First-principles data

Crystal; Symmetry; Case; measured; Theory; Remark; Volume [Å³ per atom]
Ti2TaZrSi4; Pmmm, #47; -3.6% biaxial strain parallel to (100); -; DFT (LDA); -; 14.5
rock-salt aluminium arsenide; -; -1.5% biaxial strain parallel to (001); unstrained AlAs (F-43m): volume 22.67 Å³/atom (diffraction); DFT (PBEsol); -; 17.7
KCsTeCl6; F-43m, #216; -1% [110] uniaxial strain; -; DFT (PBE); -; 32.6
copper(I) chromite; C2/m, #12; -; CuCrO2 (R-3m): volume 10.91 Å³/atom (diffraction); PET-OMat-S (machine-learned potential); doubtful; 11.5
PbCaF4; R-3m, #166; -; -; SevenNet-l3i5 (machine-learned potential); -; 16.0
W2MoSi6; C2/m; -0.5% biaxial strain in the (010) plane; -; MACE-MPA-0 (machine-learned potential); -; 13.4
β-indium(II) selenide; -; -; -; PBE+D3; -; 30.1
fcc calcium metal; Fm-3m, #225; -; volume 43.93 Å³/atom (298 K, diffraction); MEAM (force field); -; 43.4
Hg4CdTe5; I-4m2, #119; -; -; r²SCAN+rVV10; -; 35.0
cubic boron monoarsenide; -; -; volume 13.63 Å³/atom (diffraction); PET-OMat-S (machine-learned potential); -; 14.0
TiCaK2O4; Pmm2, #25; -; -; DFT (PBEsol); -; 13.9
gallium monophosphide; R-3m, #166; -0.75% biaxial strain parallel to (0001); unstrained GaP (F-43m): volume 20.24 Å³/atom (diffraction); GFN1-xTB (tight binding); -; 23.3
olivine-type magnesium thioaluminate; -; +1.5% biaxial strain parallel to (010); unstrained MgAl2S4 (Pnma): volume 19.10 Å³/atom (diffraction); PET-OMat-S+D3(BJ) (machine-learned potential); -; 19.1
GaInAl2S6; R3, #146; -; -; DFT (PBE); -; 19.0
LuNi2 Laves phase; Fd-3m; -; volume 14.81 Å³/atom (diffraction); PET-OMAD-S (machine-learned potential); -; 14.2
Co2Pd3CrO6; C2/m, #12; +1.5% biaxial strain parallel to (001); -; DFT (PBEsol); -; 10.6